{"compound": "Se", "space_group": "Pmc21", "system": "at 4 GPa", "method": "PBE", "mean density of states in a window of roughly ±0.2 eV centred on E_F [states/eV per atom]": 0.425}
{"compound": "CdAgNiMn", "space_group": "P4mm", "method": "PBE", "mean density of states in a window of roughly ±0.2 eV centred on E_F [states/eV per atom]": 0.609, "mean Fermi speed [10⁵ m/s]": 4.020, "spin polarization near E_F [%]": -29.06, "maximum atom-resolved spin moment [Bohr magnetons]": 3.722}
{"compound": "NiSi2", "space_group": "Fm-3m", "system": "at 9 GPa", "method": "PW91", "mean density of states in a window of roughly ±0.2 eV centred on E_F [states/eV per atom]": 0.290, "mean Fermi speed [10⁵ m/s]": 6.555}
{"compound": "TaNbB2", "space_group": "P4/mmm", "method": "PBE", "mean density of states in a window of roughly ±0.2 eV centred on E_F [states/eV per atom]": 0.205, "mean Fermi speed [10⁵ m/s]": 5.365, "shear modulus (VRH average) [GPa]": 162.0, "Young's modulus E in the Hill approximation [GPa]": 398.2, "elastic constant C11 [GPa]": 448.9, "elastic constant C12 [GPa]": 199.8}
{"compound": "Mn2Sr2O5", "space_group": "P4/mmm", "system": "spins alternating (100) planes", "method": "PBEsol", "mean density of states in a window of roughly ±0.2 eV centred on E_F [states/eV per atom]": 0.123, "maximum atom-resolved spin moment [Bohr magnetons]": 2.525, "energy referenced to the solution from a ferromagnetic initial guess [meV per Mn atom]": -79.09, "experiment": "Mn2Sr2O5 (Pbam): ordered moment 3.44 μB (for Mn, 20 K, neutron powder diffraction)"}
{"compound": "Cu3GaN", "space_group": "Pm-3m", "system": "at 10 GPa", "method": "r²SCAN", "mean density of states in a window of roughly ±0.2 eV centred on E_F [states/eV per atom]": 0.349}
{"compound": "SnTiSe2Te2", "system": "2D form", "method": "PBEsol", "mean density of states in a window of roughly ±0.2 eV centred on E_F [states/eV per atom]": 0.330}
{"compound": "Cu5Ni", "space_group": "C2/m", "system": "+2% biaxial strain in the (001) plane", "method": "TPSS", "mean density of states in a window of roughly ±0.2 eV centred on E_F [states/eV per atom]": 0.416}
{"compound": "Ru3PdGe4", "space_group": "Pm", "method": "r²SCAN", "mean density of states in a window of roughly ±0.2 eV centred on E_F [states/eV per atom]": 0.427}
{"compound": "TaLuP2Cl2", "space_group": "R-3m", "system": "at 6 GPa", "method": "PBE", "mean density of states in a window of roughly ±0.2 eV centred on E_F [states/eV per atom]": 0.494}
{"compound": "Co8RhIr", "space_group": "P3m1", "system": "+1.5% biaxial strain in the (0001) plane, other dimensions held", "method": "PBE", "mean density of states in a window of roughly ±0.2 eV centred on E_F [states/eV per atom]": 1.097, "spin polarization near E_F [%]": -38.04, "maximum atom-resolved spin moment [Bohr magnetons]": 1.859, "energy difference ΔE with respect to the unstrained lattice [meV/atom]": 8.326, "mean in-plane stress (negative in compression) [GPa]": 7.540}
{"compound": "TaW4", "space_group": "R-3m", "method": "SCAN", "mean density of states in a window of roughly ±0.2 eV centred on E_F [states/eV per atom]": 0.363}